DFT results

| crystal | symmetry | system | theory | remark | result | lab value |
|---|---|---|---|---|---|---|
| Al3PAs2 | P3m1 | +0.5% biaxial strain in the (0001) plane | PBE+D3(BJ) | - | atomic volume 22.2 A^3/atom | - |
| Pr2CuS4 | I4/mmm, no. 139 | - | SevenNet-0 (machine-learned potential) | - | bulk elastic modulus 92 GPa | - |
| AuBiS4 | P2/m | - | SevenNet-l3i5 (machine-learned potential) | - | lowest Γ-point phonon frequency excluding acoustic modes (imaginary reported as negative) 16.29 cm^-1 | - |
| trigonal Te | P3121 | +3% biaxial strain in the (0001) plane | PBE+D3(BJ) | - | ε_⊥ (normal to the (0001) plane) -2.336 % | - |
| TiTaSi4 | F222, no. 22 | at a pressure of 12 GPa | PBE | - | density of electronic states g(E) within roughly 0.2 eV on either side of the Fermi level 0.245 states/eV per atom | - |
| Mo2S2SeTe | P3m1, no. 156 | -2% axial strain in the [0001] direction | PBE+D3(BJ) | - | average strain perpendicular to the loading direction 0.131 % | - |
| FeOCl (iron oxychloride) | P2/c, no. 13 | - | SCAN | - | calculated band gap 1.06 eV | FeOCl (Pmmn): band gap = 1.9 eV |
| Li2Pb5 | P4/mbm | - | PBE | doubtful: the k-mesh, or the interpolation on it, may be too coarse | density of electronic states g(E) within roughly 0.4 eV on either side of the Fermi level 0.411 states/eV per atom | - |
| CdZnSn2O6 | R3, no. 146 | (10-10) biaxial strain, ε = -0.75% | LDA | - | atomic volume 11.7 A^3/atom | - |
| VCoSi | F-43m | +1% biaxial strain in the (001) plane | PET-OMat-S (machine-learned potential) | - | strain energy 2.658 meV/atom; mean in-plane stress (negative in compression) 3.242 GPa | - |
| SnGe2SiO8 | Cmmm | - | PBEsol | - | transverse elastic wave velocity in the polycrystal 4.655 km/s; Debye temperature derived from elastic moduli 723.1 K | - |
| ZnTe (zinc telluride) | - | - | GW (G₀W₀@PBE) | - | calculated E_g^dir 2.070 eV | band gap = 2.26 eV (298 K) |
| VOF | P21/c | -0.5% uniaxial strain along [001] | PBEsol | - | magnetic moment per atom 0.67 μB/atom | - |
| tetragonal germanium dioxide | - | - | PBE | - | atomic volume 9.9 A^3/atom | volume = 9.26 Å³/atom (diffraction) |
| chalcopyrite silver indium selenide | - | - | LDA | without LO-TO splitting | top zone-centre optical mode 211 cm^-1 | highest zone-centre phonon = 219 cm⁻¹ (single crystal, polarised far-infrared reflectivity at room temperature) |
| InSe (indium monoselenide) | R3m, no. 160 | (0001) biaxial strain, ε = +0.75% | PBE+D3(BJ) | - | strain energy 0.551 meV/atom; mean in-plane stress (negative in compression) 0.557 GPa | - |